Simulation summary

PrCuSb2 [P4/nmm] by PBEsol+SOC => computed band gap 0.00 eV
tetragonal CaMnFeGe$_2$ (100) surface [I-4m2, no. 119], 5.8 Å film by HSE12s => computed band gap 0.00 eV
rhombohedral strontium zinc oxide (11-20) surface [R-3m, no. 166], 5.7 Å film by vdW-DF-cx => computed band gap 2.06 eV; vs experiment: SrZnO2 (Pnma): band gap 3.95 eV (nanostructure, optical absorption edge)
tetragonal ZrNiSi (001) surface [I4/mmm, no. 139], 6.5 Å film by PBEsol => computed band gap 0.00 eV